Computed values

BaFe₂SnO₆ (P4/mmm)
functional: PBE
remark: doubtful
mean density of states in a window of roughly ±0.2 eV centred on E_F: 0.378 states/eV per atom

TaCoAl₁₀ (R3̄), -1.6% equibiaxial strain in (0001)
functional: WC
computed bandgap energy: 0.0 eV

KLaSn₂O₆ (P4/mmm), +1.5% equibiaxial strain in (001)
functional: PBE
lattice strain Δd/d_0 of the (001) planes: -0.853 %

BiNbC2 (P63mc)
functional: r2SCAN+D3(BJ)-ATM
electron effective mass m*: 0.41 m_e

Na2Ga2Se3Te (R3m)
functional: optB88-vdW
remark: doubtful: it includes the strain energy of another functional's geometry
enthalpy of formation: -0.2 eV/atom

LiBaVF₆ (P3̄1c)
functional: r²SCAN
highest spin magnetic moment among all atomic sites: 1.850 Bohr magnetons

2H-CuScO2 (P63/mmc)
functional: r²SCAN
average volume per atom: 13 Å³/atom
experiment: volume 12.78 Å³/atom (11 K, diffraction)

Pb₄FeTaO₈ (Cmmm)
functional: SevenNet-l3i5 (machine-learned potential)
average volume per atom: 15 Å³/atom

BaSb2O6 (P-31m), -1.2% biaxial strain in the (0001) plane
functional: CHGNet 0.3.0 (machine-learned potential)
remark: without LO-TO splitting
highest Γ-point phonon frequency: 586 1/cm

Ge5Si9 (R3m)
functional: RPBE
electron effective mass m*: 0.28 m_e

NiCu₂Zn (P4/mmm), ε_[001] = -1.5%, uniaxial
functional: PBEsol
mean density of states in a window of roughly ±0.2 eV centred on E_F: 0.278 states/eV per atom
mean Fermi speed: 6.504 10⁵ m/s
strain energy E_s: 1.027 meV/atom
σ_uniaxial (tensile > 0): -1.840 GPa

BaMn₂As₂ (I4/mmm), ferromagnetic (100) sheets with alternating magnetization
functional: PBE
volumetric mass density: 5.850 g/cc
average nearest-neighbor distance: 2.701 Å

RuAg (Cmmm)
functional: r²SCAN
remark: doubtful
magnetization M: 0.7 μ_B/atom

1T-PdTe₂, under +3.38% shear between [11̄00] and [0001]
functional: PET-OMAD-S (machine-learned potential)
lowest zone-center optical phonon frequency (negative if imaginary): 72.51 1/cm

LaY (R3m), -1.5% biaxial strain in the (0001) plane
functional: PET-OMAD-S (machine-learned potential)
average volume per atom: 32 Å³/atom

TiO₂-II, ε_[010] = -3%, uniaxial
functional: Buckingham (force field)
average volume per atom: 10 Å³/atom
experiment: unstrained TiO2 (P42/mnm): volume 10.39 Å³/atom (300 K, diffraction)